- CO₂ phase III, +0.75% (010) biaxial strain: PET-MAD-S 1.6+D3(BJ) (machine-learned potential) volume 14.3 Å³ per atom; vs measured: unstrained CO2 (Pa-3): volume 14.82 Å³/atom (150 K, diffraction)
- tetragonal intermetallic TiNbMo₆ (space group P4/mmm): PBEsol lowest optical phonon at the zone centre (negative if imaginary) 149.5 cm⁻¹
- monoclinic Pt₂TaSe₃Te₃ (space group Cm): HSE06+D3(BJ) formation energy -0.41 eV per atom
- MoRuIrO6 (space group P-3m1): HSE06 calculated band gap 0.00 eV
- cubic Cr₄AgHgSe₈ (chromium silver mercury selenide) (space group F4̄3m): LDA formation energy -0.31 eV per atom
- trigonal VTiS₂Se₂ (space group P3̄m1): LDA (remark: doubtful) shear modulus (Hill average) 40.74 GPa, Young's modulus (Hill average) 97.54 GPa, elastic constant C11 165.1 GPa, elastic constant C12 33.56 GPa, elastic constant C13 19.02 GPa, elastic constant C33 63.49 GPa
- trigonal intermetallic Mg₂Y₃Sn (space group P3̄m1), +1.2% (0001) biaxial strain: PBEsol volume 26.3 Å³ per atom
- hexagonal TiW₂AlC₂ (titanium tungsten aluminum carbide) (space group P6₃/mmc), +3% biaxial (0001) strain at constant perpendicular cell length: r2SCAN density of states within about 0.4 eV of the Fermi level 0.449 states/eV per atom, energy relative to the unstrained cell 38.20 meV/atom, mean in-plane stress, positive in tension 15.70 GPa